Task: estimate the hybrid DFT (HSE06) result for Nb2Ti in P6_3/mmc.
Answer: V/N 18 Å^3/atom

Q: What does DFT (r2SCAN) give for Co5Zr in Cmmm (remark: doubtful)?
A: The V/N is 12 Å^3/atom.

Task: estimate the HSE06+D3 result for C18H10Cl2O2Se2 in P-1.
Answer: V/N 12 Å^3/atom

Q: What does PET-OMAD-S (machine-learned potential) give for Ga2ScSe6Y3 in Cm?
A: The V/N is 23 Å^3/atom.

Q: What does MACE-MPA-0 (machine-learned potential) give for CoFe5Ni2 in I4/mmm (-2% biaxial strain in the (001) plane)?
A: The V/N is 11 Å^3/atom.

Measurements on AgS2Sb (C2/c) find a volume of 23.17 Å³/atom (diffraction).
Q: What does DFT (r2SCAN) give for monoclinic AgS2Sb in C2/c?
A: The V/N is 24 Å^3/atom.

Task: estimate the HSE03 result for HfTiZr4Si4 in P4/m (-1% biaxial strain in the (001) plane).
Answer: V/N 18 Å^3/atom

Q: What does DFT (r2SCAN) give for Hf2MoO10W in Pm (-0.5% biaxial strain in the (001) plane)?
A: The V/N is 13 Å^3/atom.

Experimentally, unstrained C (R-3m) has a volume of 8.74 Å³/atom (diffraction).
Task: estimate the GFN1-xTB (tight binding) result for rhombohedral graphite (C) (+1.5% uniaxial strain along [11-20]).
Answer: V/N 9 Å^3/atom

Task: estimate the MS0 result for SrMg2Ir4Si4 in I-42m (at 2.5 GPa).
Answer: V/N 17 Å^3/atom

Task: estimate the DFT (PBEsol) result for IrMg3O6 in R-3 (-1% biaxial strain in the (0001) plane).
Answer: V/N 11 Å^3/atom

Q: What does DFT (PBEsol) give for Hf2Ni4Ru3 in C2/m?
A: The V/N is 14 Å^3/atom.

Q: What does hybrid DFT (HSE06) give for Pd12Sc3Ti in P-3m1?
A: The V/N is 16 Å^3/atom.

Q: What does WC give for BaBrLuTe2 in P4/mmm?
A: The V/N is 36 Å^3/atom.

Experiment gives C6Cl2N4S2 (P21/c) at ambient pressure a volume of 15.53 Å³/atom (293 K, diffraction).
Q: What does HSE06+D3 give for C6Cl2N4S2 in P2_1/c (at 2 GPa)?
A: The V/N is 14 Å^3/atom.

Task: estimate the DFT (PBEsol) result for InNi4Pt in P-6m2.
Answer: V/N 13 Å^3/atom

Task: estimate the MACE-MPA-0 (machine-learned potential) result for Y2AgCd in P4/mmm (+3.6% biaxial strain in the (001) plane).
Answer: V/N 26 Å^3/atom

Task: estimate the PET-OMAD-S (machine-learned potential) result for CdMgSb4Sn2 in I-4.
Answer: V/N 34 Å^3/atom

Task: estimate the DFT (PBEsol) result for IKNi2O6 in R3 (remark: not the ground state; doubtful: the run may have ended in a false, metastable or unconverged electronic or spin state).
Answer: V/N 12 Å^3/atom

Q: What does PET-MAD-S 1.6 (machine-learned potential) give for BGaSb2Si4 in I-4?
A: The V/N is 21 Å^3/atom.

Task: estimate the DFT-LDA result for ordered GaTe0.5Se0.5 in P6_3mc.
Answer: V/N 26 Å^3/atom

Task: estimate the DFT (PBEsol) result for Ag2Co3Cu2 in Cm (at 15 GPa).
Answer: V/N 12 Å^3/atom

In the lab, C2H2BClF3N (P-1) shows a volume of 12.98 Å³/atom (173 K, diffraction).
Task: estimate the HSE06+D3(BJ) result for C2H2BClF3N in P-1.
Answer: V/N 13 Å^3/atom

Task: estimate the PET-OMAD-S+D3(BJ) (machine-learned potential) result for As4Te5 in P2_1/m (at 1 GPa).
Answer: V/N 26 Å^3/atom